formula	symmetry	case	observed	method	remark	result
LaNi2PO	#63	-	-	PET-MAD-S 1.6 (machine-learned potential)	without LO-TO splitting	highest phonon wavenumber at q = 0 (without LO–TO splitting) 369 cm^-1
scheelite-type ScVO4	-	-	ScVO4 (I41/amd): optical gap = 3.49 eV (77 K, lowest band of the luminescence excitation spectrum)	N12-SX	-	calculated band-gap energy 4.00 eV
MoPt2Zn	#123	-	-	PET-OMat-S (machine-learned potential)	-	ΔEf -0.44 eV per atom
CsLiMnTe2	#119	-0.8% biaxial strain in the (001) plane	-	HSEsol	not the ground state; without LO-TO splitting	highest phonon wavenumber at q = 0 (without LO–TO splitting) 324 cm^-1